{"formula": "HfTi3Sb2As2", "sg": "P3m1", "xc": "r2SCAN", "mean atomic volume [Å^3/atom]": 20}
{"formula": "LiFeBr3", "sg": "Ama2", "xc": "r2SCAN+U+rVV10 shifted to the HSE06 gap", "absorption threshold for vertical transitions at α = 1 μm⁻¹ [eV]": 3.91, "computed excess of the optical onset over the energy gap [eV]": 0.10, "absorption threshold for vertical transitions at α = 10 μm⁻¹ [eV]": 4.49, "589 nm absorption coefficient due to k-conserving transitions [per μm]": 0.00, "η_max of an ideal 0.5 μm thick solar cell (direct transitions only) [%]": 0.1}
{"formula": "C12H8MnN4S2", "sg": "C2/c", "xc": "r2SCAN+rVV10", "mean local plus induced spin moment per Mn atom [μ_B]": 5}
{"formula": "PdSn6Bi2", "sg": "P-62m", "xc": "r2SCAN+rVV10", "number of electrons in occupied 4d states per Pd atom": 9.3, "centroid of the occupied Pd 4d PDOS (E_F = 0) [eV]": -3.84, "number of electrons in occupied 5s states per Sn atom": 1.7, "centroid of the occupied Sn 5s PDOS (E_F = 0) [eV]": -6.60, "number of electrons in occupied 5p states per Sn atom": 2.3, "centroid of the occupied Sn 5p PDOS (E_F = 0) [eV]": -3.28}
{"formula": "Nb6MoNi", "sg": "I4/mmm", "xc": "r2SCAN", "elastic constant C11 [GPa]": 278, "elastic constant C12 [GPa]": 168, "elastic constant C13 [GPa]": 140, "elastic constant C33 [GPa]": 273, "elastic constant C44 [GPa]": 59.1, "elastic constant C66 [GPa]": 52.7}
{"formula": "Ti2Fe2Rh2InAl", "sg": "P-4m2", "xc": "r2SCAN", "size of the In NMR quadrupolar coupling C_Q [MHz]": 28.1, "position of the highest-frequency peak in the indium NQR spectrum [MHz]": 4.68, "EFG tensor eigenvalue V_zz for Al [×10²¹ V/m²]": 0.11, "Al quadrupolar asymmetry parameter η_Q": 0.00, "size of the Al NMR quadrupolar coupling C_Q [MHz]": 0.403, "position of the highest-frequency peak in the aluminum NQR spectrum [MHz]": 0.121}
{"formula": "Li2Rh2US6", "sg": "C2/m", "xc": "r2SCAN", "distance to the convex hull [meV atom⁻¹]": 15, "E_coh per atom [eV per atom]": 4.58, "calculated density [g/cm^3]": 5.32, "spin-orbit-corrected formation energy per atom [eV per atom]": -1.198}
{"formula": "TaNbCAs", "sg": "P6_3mc", "xc": "r2SCAN", "elastic constant C11 [GPa]": 361, "elastic constant C12 [GPa]": 124, "elastic constant C13 [GPa]": 165, "elastic constant C33 [GPa]": 391, "elastic constant C44 [GPa]": 177}
{"formula": "Gd5Ru2", "sg": "C2/c", "xc": "r2SCAN", "mean atomic volume [Å^3/atom]": 27}
{"formula": "CaMnSiO4", "sg": "Cmcm", "xc": "r2SCAN+U", "mean atomic volume [Å^3/atom]": 12}
{"formula": "Sc6RuIr5", "sg": "Cmmm", "xc": "r2SCAN", "imaginary part of the interband dielectric function at 0.5 eV": 48, "imaginary part of the interband dielectric function at 0.75 eV": 57, "imaginary part of the interband dielectric function at 1 eV": 60, "imaginary part of the interband dielectric function at 1.25 eV": 43, "imaginary part of the interband dielectric function at 1.5 eV": 27, "imaginary part of the interband dielectric function at 2 eV": 12}
{"formula": "CuHgSeCl", "sg": "Pbam", "xc": "r2SCAN", "elastic constant C44 [GPa]": 10.9, "elastic constant C55 [GPa]": 8.3, "elastic constant C66 [GPa]": 14.2}
{"formula": "C7H5N3O6", "sg": "P-1", "xc": "r2SCAN+rVV10", "electron effective mass m_e* at 20° from c [m0]": 2.5, "conduction-band effective mass at 9° from [1−10] [m0]": 3.6, "conduction-band effective mass at 13° from [11−1] [m0]": 19}
{"formula": "Rb3Ni2Cl8", "sg": "C2", "xc": "r2SCAN+U+rVV10", "EFG tensor eigenvalue V_zz for Ni [×10²¹ V/m²]": -3.57, "Ni quadrupolar asymmetry parameter η_Q": 0.34, "size of the Ni NMR quadrupolar coupling C_Q [MHz]": 14.0, "position of the highest-frequency peak in the nickel NQR spectrum [MHz]": 7.12}
{"formula": "Ba10Ge7O3", "sg": "P-6m2", "xc": "r2SCAN", "Ba 5d partial density of states at the Fermi level per eV per Ba atom": 0.35, "Ge 4s partial density of states at the Fermi level per eV per Ge atom": 0.010, "Ge 4p partial density of states at the Fermi level per eV per Ge atom": 0.34, "O 2p partial density of states at the Fermi level per eV per O atom": 0.040}
{"formula": "FrAuSn2", "sg": "Cmcm", "xc": "r2SCAN", "mean atomic volume [Å^3/atom]": 34}
{"formula": "Sc4AsTe4", "sg": "C2/m", "xc": "r2SCAN+rVV10", "reflectivity (450 nm) [%]": 34, "reflectivity (550 nm) [%]": 39, "reflectivity (633 nm) [%]": 38, "reflectivity (650 nm) [%]": 37}
{"formula": "Na2AgCuCl5", "sg": "Cmc2_1", "xc": "r2SCAN+U", "ΔE_f [eV per atom]": -1.2}
{"formula": "HfPt12Sn3", "sg": "P4/mmm", "xc": "r2SCAN", "Hf 5d partial density of states at the Fermi level per eV per Hf atom": 0.021, "Pt 5d partial density of states at the Fermi level per eV per Pt atom": 0.33, "Sn 5s partial density of states at the Fermi level per eV per Sn atom": 0.001, "Sn 5p partial density of states at the Fermi level per eV per Sn atom": 0.067}
{"formula": "Ba2Mn2O5", "sg": "Imma", "xc": "r2SCAN+U", "volume dependence of the magnetic moment, ∂ln m/∂ln V": 0.17, "bulk modulus of elasticity [GPa]": 96.6}
{"formula": "Ba2CoPtN", "sg": "P4/mmm", "xc": "r2SCAN", "nearest-neighbour Co–N distance [Å]": 1.78, "nearest-neighbour Ba–N distance [Å]": 2.84, "nearest-neighbour Ba–Pt distance [Å]": 3.35}
{"formula": "YMgSn2", "sg": "P4/mmm", "xc": "r2SCAN", "number of electrons in occupied 4d states per Y atom": 2.5, "centroid of the occupied Y 4d PDOS (E_F = 0) [eV]": -2.49, "number of electrons in occupied 5s states per Sn atom": 1.5, "centroid of the occupied Sn 5s PDOS (E_F = 0) [eV]": -7.51, "number of electrons in occupied 5p states per Sn atom": 3.0, "centroid of the occupied Sn 5p PDOS (E_F = 0) [eV]": -2.86}
{"formula": "Rb4LiPu3O12", "sg": "Fmm2", "xc": "r2SCAN shifted to the HSE06 gap", "computed excess of the optical onset over the energy gap [eV]": 0.28, "absorption threshold for vertical transitions at α = 10 μm⁻¹ [eV]": 2.64, "589 nm absorption coefficient due to k-conserving transitions [per μm]": 0.00, "η_max of an ideal 0.5 μm thick solar cell (direct transitions only) [%]": 10.5}
{"formula": "indium sulphide", "sg": "Fddd", "experiment": "In2S3 (I41/amd): band gap = 2.12 eV (powder, optical characterisation); In2S3 (β, I41/amd): smallest direct gap = 2.03 eV (300 K, optical)", "xc": "HSE06", "computed lowest direct bandgap [eV]": 1.94, "computed band gap including spin-orbit coupling [eV]": 1.85}
{"formula": "BaY2Pt9", "sg": "R-3m", "xc": "r2SCAN", "imaginary part of the interband dielectric function at 3 eV": 15, "imaginary part of the interband dielectric function at 5 eV": 5.7}
{"formula": "La3Pt2ZnIn3", "sg": "P-62m", "xc": "r2SCAN", "bare plasma frequency ω_pl [eV]": 2.92, "Fermi velocity v_F (rms) [×10⁵ m/s]": 4.46, "product of electrical resistivity ρ and carrier mean free path λ [×10⁻¹⁶ Ω m²]": 28.7, "minimum plasma frequency [eV]": 2.19, "ω_p,max [eV]": 3.99, "ρλ along the most favorable axis [×10⁻¹⁶ Ω m²]": 17.0}
{"formula": "Ta3In", "sg": "P4/mmm", "xc": "r2SCAN", "reflectance dip wavelength [nm]": 520, "reflectance at the dip [%]": 48}
{"formula": "KTcBr6Cl", "sg": "P1", "xc": "r2SCAN+rVV10", "m*_DOS (electrons) [m0]": 7.4, "conduction band effective density of states N_c at 300 K [cm⁻³]": 5e+20, "energy of the next same-spin conduction band above the lowest conduction band [eV]": 0.07, "valence-band hole effective mass [m0]": 5.3, "valence band DOS mass [m0]": 6.9, "VB effective density of states at 300 K [cm⁻³]": 4.6e+20}
{"formula": "Na2PdBr6", "sg": "P21/c", "xc": "r2SCAN+rVV10", "CBM effective mass [m0]": 1.90}
{"formula": "KNa2YCl6", "sg": "R3", "xc": "r2SCAN+rVV10", "energy separation ΔE to the next valence band [eV]": 0.00}
{"formula": "La4AlTe3", "sg": "P2/c", "xc": "r2SCAN+rVV10", "average Bader volume of La [Å3]": 25.5, "average Bader volume of Al [Å3]": 39.8, "average Bader volume of Te [Å3]": 42.9}
{"formula": "TaV2Ir", "sg": "P4_2/mmc", "xc": "r2SCAN", "nearest-neighbour V–V distance [Å]": 2.41, "nearest-neighbour Ta–Ta distance [Å]": 2.51, "nearest-neighbour V–Ir distance [Å]": 2.71}